Computed values

At the r2SCAN+U level, huntite-type ErFe3(BO3)4 (space group R32, rhombohedral) shows an atomic volume of 9.9 A^3/atom. When ErFe3(BO3)4 (R32) is measured, the volume is 10.03 Å³/atom (296 K, diffraction).
At the r2SCAN+U level, rutile NiF2 (space group P42/mnm) shows an average AM spin splitting of 0.050 eV and an energy of the lowest non-altermagnetic order relative to the lowest altermagnetic order of 4.1 meV per magnetic atom.
According to r2SCAN+rVV10, CuGa (space group R-3m, rhombohedral) has a density of 7.65 g cm⁻³, a crystal binding energy relative to isolated atoms of 3.59 eV/atom and a DOS at EF of 0.295 per eV per atom.
At the DFT-r2SCAN level, Ca3Al2Si3O12 (space group Ia-3d, cubic) shows a net magnetic moment μ of 0.00 μB per atom.
At the DFT-PBE level, KMn2F6 (space group Fd-3m, cubic) shows a maximum local magnetic moment of 3.76 Bohr magnetons, a magnetisation μ0M of 0.70 T, an abs(P(EF)) of 100 % and a lowest energy among non-FM spin configurations, referenced to FM of 8 meV per magnetic atom.
According to HSE06+D3, SrMg2Br6 (space group R-3, rhombohedral) has a theoretical bandgap energy of 5.42 eV.
According to DFT-r2SCAN, PaHfRh2 (space group Fm-3m, cubic) has a maximum local magnetic moment of 0.47 Bohr magnetons, a magnetisation μ0M of 0.13 T, an abs(P(EF)) of 41 % and a lowest energy among non-FM spin configurations, referenced to FM of 10.3 meV per magnetic atom.
At the r2SCAN+rVV10 level, CuCd2InSe4 (space group I-42m, tetragonal) shows a net magnetic moment μ of 0.00 μB per atom.
According to r2SCAN+rVV10, Fe2AsSe3 (space group C2/m) has a density of 7.20 g cm⁻³, a crystal binding energy relative to isolated atoms of 3.79 eV/atom and a DOS at EF of 0.06 per eV per atom.
According to HSEsol, Mg4CdS5 (space group R-3m, rhombohedral) has an atomic volume of 17.8 A^3/atom.
According to DFT-r2SCAN, Li4HgO3 (space group P-1, triclinic) has a ΔEf of -1.59 eV/atom.
According to r2SCAN+rVV10, TiSbTe2 (space group P-3m1, trigonal) has a density of 6.10 g cm⁻³, a formation energy with respect to competing phases of 30 meV/atom, a crystal binding energy relative to isolated atoms of 3.77 eV/atom and a DOS at EF of 0.42 per eV per atom.
According to DFT-HSE06, Cu3AlS3 (space group R-3, rhombohedral) has a theoretical min. direct gap of 1.75 eV, a density of 4.77 g cm⁻³ and a formation energy with respect to competing phases of 149 meV/atom.
At the RPBE level, LuAuGe (space group F-43m, cubic) (compare: structure) shows a V_RPBE of 23.06 A^3/atom and a RPBE enthalpy of formation ΔHf at 0 K of -0.676 eV/atom. When LuAuGe (P63mc) is measured, the volume is 19.68 Å³/atom (diffraction).
According to DFT-r2SCAN, HfNiIr2 (space group Fm-3m) has a net magnetic moment μ of 0.00 μB per atom.
According to r2SCAN+U, FeNbO4 (space group C2/m) has a volume expansion upon Li insertion of 8.9 %, an average Li insertion potential vs. Li metal of 2.24 V, an average Li binding energy at interstitial sites of 2.24 eV/atom, a lithium uptake in atoms per formula unit of 1 and an energy above the convex hull of competing phases when fully loaded with lithium of 34 meV/atom.
At the r2SCAN+U level, Sr2CrNpO6 (space group I4/m) shows a net magnetic moment μ of 0.00 μB per atom.
According to DFT-r2SCAN, CaLaNi10 (space group P-4m2) has a net magnetic moment μ of 0.47 μB per atom.
At the r2SCAN+U level, BeCoO2 (space group P4_12_12, tetragonal) shows a maximum local magnetic moment of 2.47 Bohr magnetons, a magnetisation μ0M of 0.00 T and a lowest energy among non-FM spin configurations, referenced to FM of -20 meV per magnetic atom.
According to DFT-PBE, nickelphosphide (Ni3P) has a net magnetic moment μ of 0.00 μB per atom.
According to DFT-r2SCAN, K2S2O7 (space group C2, monoclinic) has an atomic volume of 16.5 A^3/atom. As measured, K2S2O7 (C2/c) has a volume of 14.95 Å³/atom (diffraction).
At the the learned potential PET-MAD, at its own relaxed structure and not DFT's level, Th6O3N3Te8 (space group Amm2) shows a MLIP-relaxed volume of 24.00 A^3/atom, a formation energy ΔEf with structures relaxed and evaluated by a machine-learned interatomic potential of -2.045 eV/atom and a ML-potential decomposition energy (negative if stable, all structures relaxed with the same potential) of 47 meV/atom.
According to r2SCAN+U, Na2NiIO6 (space group P1) has an atomic volume of 12.0 A^3/atom.
At the DFT-r2SCAN level, Na4Ba3N (space group P6_3/m, hexagonal) shows a net magnetic moment μ of 0.00 μB per atom.